orthorhombic Zn3AuBa2 (Fmmm), neutral vacancy on the barium sublattice (next to 2 Au and 10 Zn), 36 atoms/cell
functional: DFT (r2SCAN)
average outward displacement of the defect's nearest neighbors: -0.030 angstrom
maximum host-atom displacement: 0.080 angstrom

orthorhombic GeS (Pnma)
functional: r2SCAN+rVV10
a-axis lattice constant: 10.59 angstrom
lattice parameter b: 3.605 angstrom
unit-cell edge length c: 4.414 angstrom
mass density: 4.128 g/cc
mean distance to the closest neighbouring atom: 2.423 angstrom
average interlayer spacing: 5.293 angstrom
experimental value: a = 10.494, b = 3.642, c = 4.305 Å (orthorhombic layered, single crystal, 300 K, single-crystal XRD, on the paper's own axes), density = 4.24 g/cm³ (single crystal, 298 K)

L12 Pt3Ti, silver on the titanium site, 1 in every 8 substituted
functional: DFT (r2SCAN)
remark: doubtful
D(E) averaged from about 0.4 eV below to about 0.4 eV above E_F: 0.430 states/eV per atom

Mo2Ge3 (C2/m), (100) surface, 11.1 Å film
functional: DFT (PBEsol)
D(E) averaged from about 0.2 eV below to about 0.2 eV above E_F: 0.615 states/eV per atom

monoclinic Ti3NbO8 (C2/m), neutral oxygen interstitial, 36-atom cell, chemical potentials of the pure elements
functional: r2SCAN+rVV10
formation enthalpy: -1.29 eV

rhombohedral Pt2PdSb2 (R-3m), (11-20) surface, 8.0-Å-thick slab
functional: SG4
D(E) averaged from about 0.2 eV below to about 0.2 eV above E_F: 0.516 states/eV per atom

monoclinic AlIn7As5Sb3 (Pm), tellurium on the arsenic site (site 1 of 5), 1 in every 10 substituted
functional: hybrid DFT (HSE06)
remark: doubtful
ΔE_sub: 0.55 eV

tetragonal GaNi7P2 (I4/mmm), neutral vacancy on the nickel sublattice (12-fold site), 50 atoms/cell
functional: hybrid DFT (HSE06)
D(E) averaged from about 0.4 eV below to about 0.4 eV above E_F: 0.300 states/eV per atom

orthorhombic Sn3Fe5 (Cmmm)
functional: BEEF-vdW
magnetic moment: 1.20 μ_B/atom

tetragonal Ni2ZrSi2 (P4/nmm)
functional: PET-OMat-S (machine-learned potential)
V/N: 13.7 Å³ per atom
experimental value: Ni2ZrSi2 (I4/mmm): volume = 13.61 Å³/atom (diffraction)

tetragonal TaB2 (I41/amd), (100) surface, 4.8-Å-thick slab
functional: PET-MAD-S 1.6 (machine-learned potential)
surface energy σ: 2.81 J/m²

orthorhombic Sc5Si2Bi (Fmmm), zinc on the silicon site, 1 in every 8 substituted
functional: rev-vdW-DF2
D(E) averaged from about 0.4 eV below to about 0.4 eV above E_F: 1.153 states/eV per atom

PtPdIn (C2/m)
functional: PET-OMat-S (machine-learned potential)
G_H: 46.05 GPa
VRH Young's modulus: 125.1 GPa
Poisson's ratio (Hill): 0.359
polycrystalline longitudinal elastic wave velocity v_l: 3.935 km/s
polycrystalline transverse sound velocity: 1.846 km/s
Debye temperature from elastic wave velocities: 240.4 K

tetragonal Bi2MgO6 (P42/mnm), arsenic on the bismuth site, 25% As doping
functional: DFT-LDA
calculated max. energy gap near E_F: 0.942 eV
experimental value: Bi2MgO6 (P42/mnm): optical gap = 1.8 eV (at an unstated temperature, on a degenerate n-type polycrystal)

rhombohedral GaIrSrBa (R3m), (11-20) surface, 8.7-Å-thick slab
functional: hybrid DFT (HSE06)
calculated electronic band gap: 0.00 eV

Ta2WMoC4 (P3m1), Nb substituting for Ta (site 1 of 2), 1 in 8
functional: optB88-vdW
D(E) averaged from about 0.4 eV below to about 0.4 eV above E_F: 0.494 states/eV per atom

monoclinic LaRb2CsF6 (C2/m), (010) surface, 10.5-Å-thick slab
functional: HSEsol
IP: 8.42 eV

monoclinic La4SbP2Se (P2/m), neutral antimony-on-selenium antisite, 32-atom cell, chemical potentials of the pure elements
functional: DFT (r2SCAN)
formation enthalpy: 1.86 eV

PdGaO2 (R-3m), (11-20) surface, 8.8 Å film
functional: DFT-LDA
D(E) averaged from about 0.2 eV below to about 0.2 eV above E_F: 0.300 states/eV per atom

trigonal NiPdCo6 (P3m1)
functional: HSEsol
calculated electronic band gap: 0.00 eV

tetragonal ZnCo2Y3 (P4/mmm), (110) surface, 9.4-Å-thick slab
functional: DFT-LDA
magnetic moment: 0.00 μ_B/atom

Sn4S3Se4Te (Pm), neutral S-on-Se antisite (site 2 of 4), 24-atom cell, from the pure elements
functional: DFT-LDA
formation enthalpy: -0.25 eV

tetragonal NbAsO5 (P4/n), (100) surface, 13.2-Å-thick slab
functional: r2SCAN+D3(BJ)-ATM+SOC
IP: 8.18 eV

LaBrI2 (Cmcm), sheet, 2 layers
functional: HSE06+D3
electron affinity (EA): 3.42 eV

rhombohedral Cm3CdO4 (R-3m), neutral vacancy on the cadmium sublattice, 32-atom cell, chemical potentials of the pure elements
functional: DFT (PBEsol)
formation enthalpy: -2.26 eV

orthorhombic Rb4Au2SbBi (Amm2), neutral antimony-on-bismuth antisite, 32 atoms/cell
functional: DFT (PBEsol)
calculated max. energy gap near E_F: 1.063 eV
calculated gap between the highest occupied and lowest unoccupied levels: 1.063 eV

La2PtPd5 (Pbam)
functional: DFT (PBEsol)
D(E) averaged from about 0.4 eV below to about 0.4 eV above E_F: 0.386 states/eV per atom

TaSi2 (P3112), Pd substituting for Ta, 1 in 9
functional: DFT (r2SCAN)
D(E) averaged from about 0.4 eV below to about 0.4 eV above E_F: 0.284 states/eV per atom

SnGeB4O6F4 (Cm)
functional: rev-vdW-DF2
V/N: 10.2 Å³ per atom

Mo4Se7S (R3m), sheet, 2 layers
functional: rev-vdW-DF2
remark: doubtful
electron affinity (EA): 4.14 eV

orthorhombic IrZrSi (Pnma), (100) surface, 9.8-Å-thick slab
functional: r2SCAN+SOC
D(E) averaged from about 0.2 eV below to about 0.2 eV above E_F: 0.483 states/eV per atom

Mn2NiO8 (P-3), sheet, 1 layer
functional: LDA+U+SOC
magnetic moment: 0.18 μ_B/atom